DFT results

Formula, Symmetry, System, Functional, Remark, Atomic volume [Å3/atom], measured
monoclinic Ru5Ni2Pt, "Pm, no. 6", 6 GPa, MACE-MPA-0 (machine-learned potential), -, 13, -
rhombohedral TaVCN, "R3m, no. 160", -, SevenNet-l3i5 (machine-learned potential), -, 10, -
monoclinic Pt3NiGe2Si2, "Pm, no. 6", uniaxial [001] strain of +2.4%, DFT-PBEsol, -, 15, -
monoclinic Cs2Ni2O3, "P21/c, no. 14", -, PBE+U, -, 27, -
rhombohedral ordered Mg0.4Zn0.6O, "R3m, no. 160", 8 GPa, vdW-DF2, -, 12, -
orthorhombic WTiO4, "Cmmm, no. 65", -, revPBE, -, 11, -
NaLaZr2O6, Imm2, -1% uniaxial strain along [010], PET-MAD-S 1.6 (machine-learned potential), -, 13, -
monoclinic MnPS3, "C2/m, no. 12", -, rev-vdW-DF2, -, 20, -
hexagonal Be5Zn, "P6/mmm, no. 191", -, DFT-PBE, -, 9, -
chalcopyrite CuInSe2, -, -, MACE-MPA-0+D3(BJ) (machine-learned potential), -, 24, "volume = 24.30 Å³/atom (293 K, diffraction)"
monoclinic ordered Mg0.5Cd0.5SnO3, "Cm, no. 8", uniaxial [100] strain of -2%, PET-OMat-S+D3(BJ) (machine-learned potential), -, 13, -
β-Cu2HgI4, "I-42m, no. 121", uniaxial [110] strain of +1.2%, PET-MAD-S 1.6+D3(BJ) (machine-learned potential), -, 32, unstrained Cu2HgI4 (I-42m): volume = 32.45 Å³/atom (diffraction)
monoclinic Ta2NbAsO10, "Pm, no. 6", 10 GPa, PET-OMAD-S (machine-learned potential), -, 13, -
rhombohedral ordered KCl0.75Br0.25, "R-3m, no. 166", biaxially strained by +3% in the (0001) plane, PET-MAD-S 1.6 (machine-learned potential), -, 33, -
tetragonal ordered Cs0.5Na0.5PbBr3, "P4/mmm, no. 123", 2 GPa, PET-MAD-S 1.6 (machine-learned potential), -, 38, -
FePI, Pmn21, +1% uniaxial strain along [010], revPBE, -, 19, -
Cs2PdF6, Fm-3m, -2% uniaxial strain along [111], DFT-r2SCAN, -, 20, unstrained Cs2PdF6 (Fm-3m): volume = 20.25 Å³/atom (diffraction)
alpha-CsSnI3, "Pm-3m, no. 221", uniaxial [111] strain of +1.2%, MACE-MPA-0 (machine-learned potential), -, 50, "unstrained CsSnI3 (Pnma): volume = 43.59 Å³/atom (300 K, diffraction)"
Li4SnSiP4, Amm2, -, MACE-MPA-0 (machine-learned potential), doubtful: it relaxed to a cell whose proportions differ from the given one's by over 8%, 18, -
rhombohedral ordered Sc2CTe0.5Se0.5, "R3m, no. 160", -, r2SCAN+D3(BJ), -, 22, -
tetragonal HfWO5, "I4mm, no. 107", 1.5 GPa, DFT-PBE, -, 19, -
NiAs-type MoN, -, -, DFT-PBEsol, -, 10, MoN (P63mc): volume = 10.01 Å³/atom (diffraction)
hexagonal ordered Ta0.5Nb0.5C, "P-6m2, no. 187", biaxially strained by +1.6% in the (0001) plane, DFT-PBEsol, -, 13, -
monoclinic ZrO2, "P21/c, no. 14", 4 GPa, PET-MAD-S 1.6+D3(BJ) (machine-learned potential), -, 11, ZrO2 (P21/c) at ambient pressure: volume = 11.74 Å³/atom (diffraction)